DFT results

We ran r2SCAN on Ca6Co6IBr2 in #187 (remark: the magnetic order is undecided) and found that its net magnetization is 0.45 μB per atom.

We ran the study of doping limits (r2SCAN+rVV10, against HSE06's band edges) on MgZn2P2 in #164 and found that its n-type Fermi-level pinning position below the conduction band edge is 0.20 eV and its p-type Fermi level limit above Ev is -0.45 eV.

We ran r2SCAN on Ca3Al2Si2 in #71 and found that its V/N is 24.4 Å³ per atom. In experiments on it, the volume is 23.85 Å³/atom (diffraction).

We ran r2SCAN on SrLaCu4 in #71 and found that its theoretical band gap Eg is 0.00 eV.